Calculated properties

r2SCAN run on IrRu7 (No. 123) (remark: doubtful) finished: mean atomic volume = 14.3 Å³ per atom
r2SCAN run on ordered IrSbSe0.25S0.75 (No. 146) finished: mean atomic volume = 19.1 Å³ per atom
PBE run on V5B2C2 (P63/mmc) finished: mean atomic volume = 10.1 Å³ per atom
SG4 run on Cd3Ru2Y (No. 191), P = 10 GPa finished: mean atomic volume = 18.2 Å³ per atom
r2SCAN run on AlMo5 (Cmmm), +0.75% biaxial strain in the (010) plane finished: mean atomic volume = 15.6 Å³ per atom
HSE06 run on NiAs-type titanium(II) sulfide finished: mean atomic volume = 14.4 Å³ per atom; vs measured: volume 15.18 Å³/atom (diffraction)
rev-vdW-DF2 run on Pt2S3Te (Pm) finished: mean atomic volume = 19.8 Å³ per atom
mBEEF run on iron monoboride (FeB) (No. 187) finished: mean atomic volume = 7.9 Å³ per atom; vs measured: FeB (Pnma): volume 8.23 Å³/atom (300 K, diffraction)
r2SCAN run on Ir7W (No. 225) finished: mean atomic volume = 14.4 Å³ per atom
r²SCAN+SOC run on Ni3PtBa2 (No. 166), +2% [0001] uniaxial strain finished: mean atomic volume = 18.8 Å³ per atom
PBEsol run on W3MoSi2 (Fmm2) finished: mean atomic volume = 14.3 Å³ per atom
PBEsol run on ordered TiTa0.5Nb0.5CuAl5 (No. 139) finished: mean atomic volume = 15.3 Å³ per atom
PBEsol run on rutile germanium oxide, -0.5% [100] uniaxial strain finished: mean atomic volume = 9.4 Å³ per atom; vs measured: unstrained GeO2 (P42/mnm): volume 9.26 Å³/atom (diffraction)
r²SCAN+rVV10 run on U2N3I3 (No. 6) finished: mean atomic volume = 22.9 Å³ per atom
MACE-MPA-0 (machine-learned potential) run on RuCo5MoTa (No. 123) finished: mean atomic volume = 12.4 Å³ per atom
HSE06 run on CrVCaB6 (No. 44), biaxially strained by -0.8% in the (001) plane finished: mean atomic volume = 9.2 Å³ per atom
HSE12s run on Al4CuRh (No. 12) finished: mean atomic volume = 14.1 Å³ per atom
PBEsol run on Zr4CN (No. 65) finished: mean atomic volume = 16.2 Å³ per atom
r2SCAN run on chalcopyrite copper aluminium diselenide (No. 122) finished: mean atomic volume = 21.6 Å³ per atom; vs measured: volume 21.54 Å³/atom (diffraction)
AM05 run on Au8Cd3 (C2/m) finished: mean atomic volume = 17.7 Å³ per atom
r2SCAN run on TaMo3 (Immm) finished: mean atomic volume = 16.1 Å³ per atom
PBEsol run on 36H-carborundum, biaxially strained by -0.5% in the (0001) plane finished: mean atomic volume = 10.2 Å³ per atom; vs measured: unstrained SiC (P3m1): volume 10.33 Å³/atom (diffraction)
PBEsol run on In4Ta2Sc (No. 139) finished: mean atomic volume = 20.7 Å³ per atom
LDA run on Zn6Te5Se (C2/m) finished: mean atomic volume = 21.6 Å³ per atom